First-principles data

* ordered GeS0.5Te0.5 (space group Cm, monoclinic), substitutional C impurity at the Ge site (C_Ge) (site 4 of 4), 1 in every 16 substituted: PBE theoretical largest energy gap near the Fermi level 0.274 eV, theoretical E_gap (HOMO-LUMO) 0.274 eV
* ordered SnSSe0.5Te0.5 (space group P1, triclinic), neutral Se-site vacancy (V_Se) (site 1 of 2), 24-site supercell: vdW-DF2 electronic density of states near the Fermi level (within about 0.4 eV) 0.334 states/eV per atom
* (0 1 0) monoclinic gallium(III) sulfide surface (space group Cc, monoclinic), d_slab = 9.6 Å: MACE-MPA-0 (machine-learned potential) surface energy γ 0.4 J m-2
* NbSiC2 (space group R3m, rhombohedral): PBEsol lattice parameter along the a axis 3.185 angstrom, lattice constant c 16.57 angstrom
* HfTiBr5Cl3 (space group P1): PBE+D3(BJ) (remark: doubtful) orientationally averaged effective hole mass (harmonic average) 1.543 m₀
* (11-20) Mg3SSeTe surface (space group P3m1, trigonal), d_slab = 8.6 Å: PBEsol IP 5.8 eV
* ZnCdO2 (space group P4/mmm): r²SCAN electronic density of states near the Fermi level (within about 0.4 eV) 0.020 states/eV per atom
* Fe2SeTe (space group P-6m2), (11-20) surface, 4.0 Å film: LDA (remark: doubtful: it includes the strain energy of another functional's geometry) surface energy γ 0.6 J m-2
* (0 1 0) Ti3CrN4 surface (space group C2/m, monoclinic), d_slab = 5.9 Å: optB88-vdW magnetic moment per atom 0.2 μB/atom
* (11-20) hexagonal tungsten mononitride surface (space group P-6m2, hexagonal), d_slab = 10.0 Å: PBE vacuum work function 4.4 eV; vs observed: WN (phase not stated): work function 5 eV (capacitor top electrode material)
* MgZnO2 (space group P3m1), (11-20) surface, 8.2 Å film: r²SCAN+rVV10 theoretical minimum direct band gap 2.540 eV; vs observed: MgZnO2 (alloy, P63mc): band gap 4.5 eV (film)
* (11-20) In4NP2As surface (space group R3m, rhombohedral), d_slab = 8.1 Å: PBEsol surface energy γ 0.5 J m-2
* wurtzite GaSb (space group P63mc), (11-20) surface, 12.8 Å film: PBE0+D3(BJ)-ATM theoretical minimum direct band gap 2.254 eV; vs observed: GaSb (P63mc): band gap 0.84 eV (nanostructure, monochromated valence EELS onset)
* ZrTiCS (space group R3m), (11-20) surface, 8.4 Å film: PET-MAD-S 1.6 (machine-learned potential) surface energy γ 2.2 J m-2
* (0 1 0) ordered Zr0.5Ti0.5Si surface (space group Pmn21, orthorhombic), d_slab = 6.7 Å: PET-OMAD-S (machine-learned potential) surface energy γ 2.5 J m-2
* NiAl2 (space group Immm), (001) surface, 8.0 Å film: PBE theoretical energy gap 0.0 eV
* Ag5Pb2O6 (space group P-31m, trigonal), substitutional Na impurity at the Ag site (Na_Ag) (3-fold site), 1 in every 10 substituted: PBEsol lattice parameter along the a axis 5.946 angstrom, lattice constant c 6.405 angstrom, average distance from the dopant site to its 3 nearest neighbors 2.272 angstrom, relative variation of the volume per atom 0.784 %
* In2Ga3AlAs6 (space group Pm, monoclinic): r²SCAN+rVV10 theoretical largest energy gap near the Fermi level 0.678 eV, theoretical E_gap (HOMO-LUMO) 0.678 eV
* Ge2SiN4 (space group R3m, rhombohedral), neutral antisite Si on the Ge sublattice (Si_Ge) (4-fold site), 28-site supercell: PBEsol theoretical largest energy gap near the Fermi level 1.726 eV, theoretical E_gap (HOMO-LUMO) 1.726 eV
* (11-20) Ga3P2As surface (space group P3m1, trigonal), d_slab = 5.8 Å: WC conduction band minimum below the vacuum level 5.0 eV
* Sn4S2TeSe5 (space group Pm): PBE+D3(BJ) atomic volume 26 Å³ per atom
* (1 0 0) Ag3Cd surface (space group Pnnm, orthorhombic), d_slab = 5.0 Å: PBEsol vacuum work function 4.4 eV
* ordered In0.5Al0.5N (space group I-42d, tetragonal), neutral antisite Al on the In sublattice (Al_In), 32-site supercell: rev-vdW-DF2 theoretical largest energy gap near the Fermi level 1.599 eV, theoretical E_gap (HOMO-LUMO) 1.599 eV; vs observed: In0.5Al0.5N (alloy, wurtzite, P63mc): optical gap 2.56 eV (film, sputtered on sapphire, degenerate n-type 10^20-10^21 cm-3, Burstein-Moss shifted)
* (1 1 0) full-Heusler MnCo2Sb surface, d_slab = 6.3 Å: PBEsol surface energy γ 1.6 J m-2